First-principles data

With DFT-PBE, we obtain for Sc2InN3 (C2/m) (+1.6% biaxial strain in the (001) plane) a V/N of 12.2 Å3/atom.

With TPSS, we obtain for fcc Ti a V/N of 17.0 Å3/atom. In the lab, Ti (P63/mmc) shows a volume of 17.66 Å³/atom (diffraction).

With DFT-PBE, we obtain for K3 Rb1 Se1 Te4 (Imm2) ((001)-plane biaxial strain: -1.5%) a V/N of 42.5 Å3/atom.

Calculations on Zr3HfO8 (Pmm2) with PET-MAD-S 1.6 (machine-learned potential) yield a V/N of 11.3 Å3/atom.

With DFT-PBEsol, we obtain for Al2 B1 N3 (P3m1) (pressure: 8 GPa) a V/N of 8.8 Å3/atom.

Calculations on Cr1 La1 O3 (R-3c) with DFT-PBE yield a V/N of 11.9 Å3/atom. In experiments on Cr1 La1 O3 (R-3c), the volume is 11.79 Å³/atom (diffraction).

With PET-OMat-S (machine-learned potential), we obtain for Co2 Fe1 Mn1 Ni4 (Pmm2) (under uniaxial strain of +1% in the [001] direction) a V/N of 11.1 Å3/atom.

Calculations on Co1 Ir1 O6 Sr3 (R-3c) ((0001)-plane biaxial strain: +3%) with CHGNet 0.3.0 (machine-learned potential) yield a V/N of 14.4 Å3/atom.

Calculations on Cu1 W1 (P4/mmm) ((001)-plane biaxial strain: -3%) with DFT-PBE yield a V/N of 13.7 Å3/atom.

With DFT-PBEsol, we obtain for B1 PbS a V/N of 25.6 Å3/atom. In the lab, it shows a volume of 25.91 Å³/atom (150 K, diffraction).

With DFT-PBEsol, we obtain for AlGa4 (P4/nbm) a V/N of 18.3 Å3/atom.

With DFT-PBEsol, we obtain for Ba2 Hf2 I3 P3 (P-6m2) a V/N of 30.6 Å3/atom.

With DFT-PBEsol, we obtain for Co1 Ge4 Ni3 (Pm) a V/N of 13.0 Å3/atom.

Calculations on Bi2 O2 Te1 (I4/mmm) with DFT-PBE yield a V/N of 20.8 Å3/atom.

With EAM (force field), we obtain for Ta2 W1 (Fmmm) (under uniaxial strain of +1.5% in the [100] direction) a V/N of 17.2 Å3/atom.

With PET-OMat-S (machine-learned potential), we obtain for Na1 Nb1 O3 (R3m) ((11-20)-plane biaxial strain: +1.2%) a V/N of 13.3 Å3/atom. Experimentally, unstrained Na1 Nb1 O3 (Pbcm) has a volume of 11.92 Å³/atom (diffraction).

Calculations on Al1 In3 N4 (Pm) ((001)-plane biaxial strain: -1.5%) with GFN1-xTB (tight binding) yield a V/N of 15.8 Å3/atom.

With DFT-r2SCAN, we obtain for cubic perovskite CsSnF3 a V/N of 21.3 Å3/atom. In experiments on CsSnF3 (P21/c), the volume is 22.72 Å³/atom (296 K, diffraction).

Calculations on In1 Te1 (P63/mmc) with PBE+D3(BJ) yield a V/N of 29.9 Å3/atom. Experiment gives In1 Te1 (Fm-3m) a volume of 29.22 Å³/atom (diffraction).

With DFT (LDA), we obtain for Nb1 O6 Sr2 Ti1 (P4/mmm) a V/N of 12.1 Å3/atom.

Calculations on Ba1 O3 Pb1 (Imma) (under uniaxial strain of -1.5% in the [100] direction) with DFT (LDA) yield a V/N of 15.3 Å3/atom. When unstrained Ba1 O3 Pb1 (Imma) is measured, the volume is 15.44 Å³/atom (diffraction).

With MACE-MPA-0 (machine-learned potential), we obtain for C1 Ge1 Si2 (P-4m2) (remark: doubtful: it relaxed to a cell whose proportions differ from the given one's by over 8%) a V/N of 14.9 Å3/atom.

With DFT-PBEsol, we obtain for Li1 Zn1 (Pm-3m) a V/N of 14.0 Å3/atom. Experiment gives Li1 Zn1 (Fd-3m) a volume of 15.14 Å³/atom (diffraction).

Calculations on wurtzite GaSb (P63mc) with DFT-PBE yield a V/N of 30.0 Å3/atom.